Q: What does LDA give for ScRuCo2C (P4/mmm, no. 123)?
A: The magnetization M is 0.18 μB per atom.

Q: What does LDA give for rocksalt tantalum monocarbide (Fm-3m, no. 225) (+3% axial strain in the [111] direction)?
A: The mean atomic volume is 10.9 Å³/atom.
Experimentally, unstrained TaC (Fm-3m) has a volume of 11.04 Å³/atom (diffraction).

Task: estimate the PBEsol result for Si5Ge3Sn2 (R3m, no. 160) (at p = 4 GPa).
Answer: mean atomic volume 22.3 Å³/atom

Task: estimate the GW (G0W0 from r²SCAN) result for ZnAl2GeN4 (Pm) (on the lattice of ZnAl2SnN4).
Answer: calculated energy gap 2.80 eV

Q: What does HSE06 give for TaMo2AlB8 (P6/mmm, no. 191)?
A: The average DOS within approximately ±0.4 eV of the Fermi level is 0.251 states/eV per atom.

Task: estimate the MACE-MPA-0 (machine-learned potential) result for BeZn4S3Se2 (R3m, no. 160).
Answer: formation energy from the elements -0.77 eV atom⁻¹

Task: estimate the HSE06+D3(BJ) result for ZnN6 (P2_1/c, no. 14) (-1.5% axial strain in the [010] direction).
Answer: calculated energy gap 5.00 eV

Q: What does PET-MAD-S 1.6 (machine-learned potential) give for KMg4P3 (R-3m, no. 166)?
A: The mean atomic volume is 23.2 Å³/atom.

Task: estimate the PBEsol result for Ga5P4As (Imm2, no. 44).
Answer: hole effective mass (harmonic mean over directions) 0.206 m_0, Hill shear modulus 51.17 GPa, E_Hill 126.9 GPa, νH 0.240 and empirically estimated Vickers hardness 7.726 GPa

Q: What does BLYP give for ZnVN2 (R-3m)?
A: The calculated energy gap is 0.00 eV.

Q: What does HSE06 give for MgCdHg2Se4 (Pm, no. 6)?
A: The formation energy from the elements is -0.69 eV atom⁻¹.

Q: What does r²SCAN give for Sn2AsSe (R-3m, no. 166) (in the Sn2AsTe lattice)?
A: The calculated energy gap is 0.00 eV.

Q: What does r²SCAN give for PtAuBi3 (P2_1/m, no. 11)?
A: The ρ is 12.95 g/cc, the mean distance to the closest neighbouring atom is 2.819 Å, the lattice parameter a is 7.808 Å, the b lattice parameter is 4.104 Å, the cell length c is 8.195 Å and the lattice parameter β (conventional cell) is 95.90 deg.

Task: estimate the PET-OMat-S (machine-learned potential) result for HfCoCuAl (Pmm2, no. 25).
Answer: lowest Γ-point phonon frequency excluding acoustic modes (imaginary reported as negative) 88.58 1/cm

Q: What does HISS give for MgCu2GeO4 (I-4, no. 82)?
A: The mean atomic volume is 11.8 Å³/atom.

Q: What does HSE06 give for Ge3Sn6C (R3m, no. 160) (at p = 3 GPa)?
A: The mean atomic volume is 26.1 Å³/atom.

Q: What does r²SCAN give for Al2B3N5 (R3m, no. 160) (at p = 10 GPa)?
A: The lowest Γ-point phonon frequency excluding acoustic modes (imaginary reported as negative) is 145.4 1/cm, the κl,avg (300 K) is 108.3 W m-1 K-1, the κL (⊥ c, 300 K) is 134.3 W m-1 K-1 and the direction-averaged lattice contribution to the thermal conductivity at room temperature with every element isotopically pure is 114.1 W m-1 K-1.

Task: estimate the PBEsol result for HfTaNbCu (F-43m, no. 216).
Answer: lowest Γ-point phonon frequency excluding acoustic modes (imaginary reported as negative) 135.7 1/cm, electron-phonon coupling constant λ 0.467 and mean free path of electrons at room temperature 4.194 nm

Task: estimate the PBEsol result for In2PbI4 (C2/m, no. 12).
Answer: calculated minimum direct energy gap 1.777 eV

Q: What does PBEsol+D3 give for LiH3SO (C2/m) (remark: doubtful: the cell and its end members may not have kept one structure)?
A: The LiH3O2–LiH3S2 mixing energy (C2/m endmembers as reference) is 66.91 meV/atom.

Q: What does r²SCAN give for LaNbO4 (I41/amd)?
A: The ω_max(Γ) of the simulation cell is 878.1 1/cm.

Q: What does r²SCAN give for Pb2AlNbO6 (Fm-3m, no. 225) (+2.4% shear deformation between [001] and [110])?
A: The calculated energy gap is 2.84 eV.

Task: estimate the LAK result for WZnAl2 (I-4m2, no. 119).
Answer: formation energy from the elements -0.11 eV atom⁻¹

Q: What does Stillinger-Weber (force field) give for HgZnS2 (Pmn2_1, no. 31)?
A: The mean atomic volume is 22.3 Å³/atom.